revPBE gives the (010) surface of PtPdSi2 (Pmc21) (18.2 Å film) a work function of 4.49 eV.
PW91 predicts that the (0001) facet of rhombohedral antimony (R3̄m) (7.3 Å film) has a work function of 4.33 eV. When Sb (rhombohedral, R-3m) is measured, the work function is 4.6 eV.
DFT (PBE) predicts that the (100) facet of orthorhombic PtNiSi₂ (Pmn2₁) (3.5 Å film) has a work function of 4.56 eV.
DFT (PBEsol) predicts that the (110) facet of tetragonal manganese aluminum (P4/mmm) (7.7 Å film) has a work function of 4.60 eV.
DFT (PBE) predicts that a nanosheet of SnMgTiTe₄ (remark: doubtful) has a work function of 4.83 eV.
DFT (r2SCAN) predicts that the (100) facet of tetragonal AgCoAl (I4mm) (5.8 Å film) has a work function of 4.10 eV.
r²SCAN+rVV10 gives the (100) facet of orthorhombic NiZnSn₈ (C222) (12.9 Å film) a work function of 4.31 eV.
DFT (PBE) predicts that the (110) facet of B2 CoFe (Pm3̄m) (11.9 Å film) has a work function of 4.85 eV.
r²SCAN+rVV10 predicts that the (100) surface of CrMnB8 (C2/m) (5.4 Å film) (remark: doubtful) has a work function of 5.38 eV.
DFT (PBEsol) gives the (110) facet of tetragonal RuRh₂CoAl₄ (P4mm) (8.3 Å film) a work function of 4.86 eV.
PBE+D3(BJ) predicts that the (001) facet of cubic LiZn (Fd3̄m) (8.9 Å film) has a work function of 3.25 eV.
DFT (r2SCAN) predicts that a nanosheet of Nb₄SeSTe₆ (remark: doubtful) has a work function of 5.22 eV.
DFT-LDA gives a nanosheet of trigonal ScGe₂SbS₅ (P3m1) (2 layers) (remark: doubtful) a work function of 6.61 eV.
DFT (PBE) gives the (111) facet of L12 Fe₃Pt (Pm3̄m) (6.5 Å film) a work function of 4.82 eV.
DFT-LDA predicts that the (11-20) surface of Ge3C (P3m1) (7.1 Å film) has a work function of 4.57 eV.
DFT (PBEsol) predicts that the (010) facet of orthorhombic AuCuSb (Pmm2) (6.3 Å film) has a work function of 4.66 eV.
DFT (PBE) gives the (100) surface of WTiO4 (I-4m2) (7.9 Å film) a work function of 3.88 eV.
DFT (PBEsol) predicts that the (112̄0) facet of rhombohedral RuRh (R3̄m) (8.0 Å film) has a work function of 4.48 eV.
DFT-LDA predicts that the (101̄0) facet of NiAs-type SnCu (P6₃/mmc) (14.3 Å film) has a work function of 4.39 eV.
DFT (PBEsol) predicts that the (112̄0) facet of hexagonal MgTiB₄ (P6/mmm) (9.0 Å film) has a work function of 4.51 eV.
DFT (PBEsol) predicts that the (112̄0) facet of layered LiTiO₂ (8.6 Å film) has a work function of 2.86 eV.
RPBE predicts that the (111) facet of palladium (6.7 Å film) has a work function of 4.87 eV. Experimentally, it has a work function of 5.55 eV ((111) face).
DFT (PBE) predicts that the (001) surface of TiCoSi (Pnma) (13.8 Å film) has a work function of 3.73 eV.
DFT (PBE) gives a (001) film of Ru (about 10 Å thick, with Co for the outermost Ru) a work function of 4.35 eV.